Task: estimate the r2SCAN+D4 result for Sb2Se2Te (space group R-3m) ([0001] axis strained uniaxially by +1%).
Answer: volume 29.2 Å³ per atom
As measured, unstrained Sb2Se2Te (R3m) has a volume of 28.79 Å³/atom (diffraction).

Task: estimate the PBEsol result for D022 InPd3 ([100] axis strained by +3%, remaining dimensions unchanged).
Answer: density of states within about 0.2 eV of the Fermi level 0.434 states/eV per atom, mean Fermi velocity 6.000 10⁵ m/s, energy relative to the unstrained cell 8.844 meV/atom and uniaxial stress, positive in tension 6.167 GPa

Task: estimate the SevenNet-l3i5 (machine-learned potential) result for Cu6AgGe (space group P-6m2).
Answer: lowest optical phonon at the zone centre (negative if imaginary) 71.74 cm⁻¹

Q: What does vdW-DF-cx give for CoGaGe (space group Pnma) (-2.25% biaxial strain in the (001) plane)?
A: The density of states within about 0.4 eV of the Fermi level is 0.585 states/eV per atom.

Task: estimate the LDA result for AlGa3In4P8 (space group P-4m2).
Answer: computed smallest direct gap 0.915 eV

Q: What does WC give for GaPt2Pd4La2 (space group C2/m)?
A: The density of states within about 0.2 eV of the Fermi level is 0.384 states/eV per atom.

Q: What does HSE06+D3(BJ) give for C3H3ClN2O3 (space group P21/m)?
A: The computed band gap is 4.30 eV.

Task: estimate the PBEsol result for Pt3BaSi (space group P4/nmm).
Answer: bulk modulus 135 GPa

Q: What does EAM (force field) give for Co4NiCu (space group P-6)?
A: The elastic constant C44 is 59.37 GPa, the Poisson's ratio (Hill average) is 0.328, the longitudinal speed of sound in a polycrystal is 5.451 km/s, the transverse speed of sound in a polycrystal is 2.756 km/s and the elastic Debye temperature is 411.0 K.

Q: What does r2SCAN+rVV10 give for PdAl2F8 (space group C2/m)?
A: The energy of formation is -2.86 eV per atom.

Task: estimate the r2SCAN result for YIn3Sc2Sb6 (space group P3m1).
Answer: volume 27.9 Å³ per atom

Q: What does HSE06 give for Mn2Cl2BrI (space group R3m) ([0001] axis strained uniaxially by -0.5%)?
A: The net moment is 1.67 μB per atom.